formula, symmetry, system, theory, remark, result, measured
Y6Pd2LiAg3, I4mm, -, GGA-PBEsol, -, "N(E) within ~0.4 eV of E_F 0.779 states/eV per atom; Hill-averaged shear modulus G_H 29.90 GPa; isotropic Young's modulus in the Voigt–Reuss–Hill (VRH) scheme 78.88 GPa; max. Γ phonon freq. (computed cell) 328.0 cm-1; E_mix (ref. Y3PdAg2 and Y3PdLi2, both P4/mmm) -13.18 meV/atom; Poisson's ratio (Hill) 0.319", -
Sc6Co4NiPd, I4/mmm, -, GGA-PBEsol, -, "N(E) within ~0.4 eV of E_F 0.618 states/eV per atom; spin polarization P close to the Fermi level 6.30 %; max. Γ phonon freq. (computed cell) 291.3 cm-1; largest on-site spin moment 0.348 Bohr magnetons; E_mix (ref. Sc3Co2Pd and Sc3Co2Ni, both P4/mmm) 6.313 meV/atom", -
orthorhombic TiZn, "Pmma, No. 51", using the TiAl cell parameters, TPSS, -, N(E) within ~0.4 eV of E_F 0.999 states/eV per atom, -
tetragonal Fe3CoSn8, "P422, No. 89", -, BEEF-vdW, not the ground state, "N(E) within ~0.4 eV of E_F 0.715 states/eV per atom; spin polarization P close to the Fermi level -33.74 %; largest on-site spin moment 2.022 Bohr magnetons; E_mix (ref. FeSn2 and CoSn2, both I4/mcm) 14.37 meV/atom", -
monoclinic FePt2Ni2, "C2/m, No. 12", -, PBEsol+SOC, -, N(E) within ~0.4 eV of E_F 1.241 states/eV per atom; largest on-site spin moment 2.737 Bohr magnetons; largest magnitude of the atomic orbital moment μ_L 0.051 Bohr magnetons, -
orthorhombic YRuO3, "Pnma, No. 62", under biaxial strain of +2.4% in the (010) plane, MS-PBEl, -, N(E) within ~0.4 eV of E_F 0.408 states/eV per atom; spin polarization P close to the Fermi level -51.97 %; largest on-site spin moment 0.766 Bohr magnetons, "unstrained YRuO3 (Pnma): ordered moment 0.33 μB (for Ru, 1.7 K, neutron powder diffraction)"
Al5N2SbP2, Cm, -, WC, -, "N(E) within ~0.4 eV of E_F 0.109 states/eV per atom; E_mix (ref. Al5N2P3 and Al5N2Sb3, both Imm2) 8.312 meV/atom", -
orthorhombic Ni5Si, "Cmmm, No. 65", -, GGA-PBEsol, -, N(E) within ~0.4 eV of E_F 1.144 states/eV per atom; spin polarization P close to the Fermi level -14.56 %; max. Γ phonon freq. (computed cell) 341.6 cm-1; largest on-site spin moment 0.170 Bohr magnetons, -